PmPo (Fm-3m): calculated and measured properties

Volume: expt.: 32.16 Å³/atom (diffraction) | calculated: r²SCAN 33.8 Å³/atom; GGA-PBEsol 32.4 Å³/atom; r²SCAN+rVV10 33.31 Å³/atom; HSE 32.77 Å³/atom; vdW-DF 35.69 Å³/atom
Lattice constant a: expt.: 6.36 Å (diffraction) | calculated: GGA-PBEsol 6.376 Å